Simulation summary

| Compound | Symmetry | Method | Result | experimental value |
|---|---|---|---|---|
| GdB6 | Pm-3m | LAK | E_form -0.45 eV per atom | - |
| chalcopyrite AgGaTe2 | - | optB88-vdW | volume per atom 31.4 Å3/atom | volume 29.51 Å³/atom (diffraction) |